DFT results

crystal, space group, case, functional, remark, result, experiment
BaK2SnTe4, "I-42m, tetragonal", (100) slab, DFT (r2SCAN), -, ionization potential (IP) 5.42 eV, -
scheelite-type potassium perrhenate, -, -, "HSE06, on the structure from r²SCAN", -, HSE06 electronic dielectric constant 2.59, -
Au2Y5, "C2/c, monoclinic", (30-1) slab, DFT (r2SCAN), -, surface formation energy 1.16 J m⁻², -
B2HfTc, "Pnma, orthorhombic", (101) slab, DFT (r2SCAN), -, surface formation energy 2.88 J m⁻², -
Al2GaTe3, "C2/m, monoclinic", -, hybrid DFT (HSE06), -, magnetization M 0.00 μB per atom, -
Al4O7Pb, "Pmn21, orthorhombic", -, DFT (r2SCAN), -, ε_∞ (r2SCAN) 3.06, -
Cd4S5Zn, "Cmc21, orthorhombic", -, DFT (r2SCAN), -, bulk elastic modulus 63 GPa, -
Ni5B2, C2/c, -, DFT (r2SCAN), -, density 8.26 g/cc; formation energy with respect to competing phases 0 meV/atom; energy of cohesion 5.35 eV atom⁻¹; D(E_F) 0.46 per eV per atom, -
PdSc, "Pm-3m, cubic", -, isotropic Eliashberg theory in r²SCAN, -, "isotropic Eliashberg T_c (r2SCAN, SOC-corrected where applicable) 0.0 K", -
As3Cd4Rb, "R-3m, rhombohedral", (10-11) slab, DFT (r2SCAN), -, surface formation energy 0.40 J m⁻², -
CoTiZr, "Imma, orthorhombic", -, "r²SCAN, for the best-conducting or the mean polarisation", above a zero of ε1 at 0.39 eV that is too damped to count, energy ħω_pl of the lowest plasma resonance (highest-conductivity or mean polarisation) 17.15 eV, -
Ni2V2O7 (nickel pyrovanadate), "P21/c, monoclinic", -, r²SCAN+U, -, bulk elastic modulus 116 GPa, -
PbSb2O6-type calcium metaantimonate, "P-31m, trigonal", temperature: 300, hybrid DFT (HSE06), -, "lattice thermal conductivity along the c axis at 300 K (BTE, HSE06) 5.73 W/(m K)", -
Mg2CdZnS4, I-42m, (102) surface, r²SCAN+rVV10, -, ionization potential (IP) 6.54 eV, -
vanadium aluminum carbide MAX phase, "P63/mmc, hexagonal", -, r²SCAN+rVV10, -, E_f -0.60 eV atom⁻¹, "formation enthalpy = -188.3 kJ/mol, or -0.4879 eV/atom (298 K, from measured equilibrium temperature)"
YScV2O8, I-4m2, -, r²SCAN+U, -, "lattice thermal conductivity along the a axis at 300 K from the Boltzmann transport equation with r2SCAN+U 2.69 W/(m K); lattice thermal conductivity along the b axis at 300 K (BTE, r2SCAN+U) 2.69 W/(m K); r²SCAN+U Boltzmann transport lattice thermal conductivity κ_lat along [001] at 300 K 3.17 W/(m K); lattice thermal conductivity along the most conductive direction at 300 K (BTE, r2SCAN+U) 3.17 W/(m K); phonon mean free path at 50% cumulative lattice thermal conductivity at 300 K (BTE, r2SCAN+U) 4.9 nm; average κ_L at 300 K without isotope scattering (r2SCAN+U, phonon BTE) 2.85 W/(m K)", -